- hcp erbium metal: LAK bulk modulus 46 GPa [experiment: bulk modulus 44.4 GPa (hexagonal)]
- NaSi3BO8 (P-1): PET-OMat, Reuss's bound at 300 K, on a structure that the potential relaxed and DFT didn't bulk modulus 61 GPa [experiment: bulk modulus 68.7 GPa (triclinic feldspar, B ordered in T1o, high-pressure powder X-ray diffraction)]
- cubic sodium chlorate: revTPSS bulk modulus 21 GPa [experiment: bulk modulus 25.6 GPa (298 K, adiabatic)]
- yttrium orthoaluminate (Pnma): r²SCAN0 bulk modulus 222 GPa [experiment: bulk modulus 204 GPa (room-temperature measured value quoted from Poirier)]